How well do first-principles methods describe TaFe2 (P63/mmc)?

Band gap. Calculations give 0.00 eV with LDA, 0.00 eV with RPBE, 0.00 eV with SCAN, 0.00 eV with revPBE, 0.00 eV with PBEsol, 0.00 eV with PBE and 0.00 eV with r2SCAN. Experiment gives 0 eV (metallic, no gap).

Young's modulus. Calculations give 341 GPa with PBEsol and 264 GPa with r2SCAN. In the lab it is 282 GPa (nanoindentation).

Formation energy. Calculations give -0.083 eV/atom with r2SCAN, -0.021 eV/atom with PBE0, -0.247 eV/atom with PBE+D3, -0.088 eV/atom with r2SCAN, corrected for spin-orbit coupling, -0.15 eV/atom with RPA, on the r2SCAN structure, -0.231 eV/atom with rVV10, -0.251 eV/atom with PBEsol, -0.005 eV/atom with HSE06, -0.095 eV/atom with r2SCAN+rVV10, corrected for spin-orbit coupling, -0.219 eV/atom with optB88-vdW, -0.208 eV/atom with PBE, -0.241 eV/atom with LDA, -0.201 eV/atom with MACE-MPA-0 (a learned potential that was trained on PBE), at its own relaxed structure and not DFT's and -0.209 eV/atom with PET-OMat (a learned potential that was trained on PBE), at its own relaxed structure and not DFT's. In the lab it is -57.8 kJ/mol, or -0.2 eV/atom (formation enthalpy) and -13.8 kcal/mol, or -0.199 eV/atom (formation enthalpy, 298 K).

Lattice constant c. Calculations give 7.88 Å with r2SCAN+rVV10, 7.734 Å with PBEsol, 8.02 Å with HSE06, 7.952 Å with RPBE, 7.849 Å with PBE, 7.635 Å with LDA, 7.872 Å with r2SCAN+D3, 7.931 Å with BEEF-vdW, 8.07 Å with r2SCAN0, 7.931 Å with revPBE, 7.833 Å with optB88-vdW, 7.907 Å with r2SCAN, 8.027 Å with PBE0 and 7.986 Å with BLYP. Experiment gives 7.86 Å (C14), 7.85 Å (hexagonal) and 7.868 Å (C14).

Lattice constant a. Calculations give 4.71 Å with revPBE+D3, 4.699 Å with PBEsol, 4.854 Å with r2SCAN+D4, 4.66 Å with LDA, 4.722 Å with optB86b-vdW, 4.785 Å with PBE, 4.943 Å with HSE06, 4.941 Å with PBE0, 4.694 Å with AM05, 4.812 Å with revPBE, 4.862 Å with r2SCAN, 4.744 Å with optB88-vdW, 4.892 Å with HSEsol and 4.824 Å with RPBE. Measurements give 4.852 Å (MgZn2 type (C14)), 4.816 Å (C14) and 4.81 Å (C14).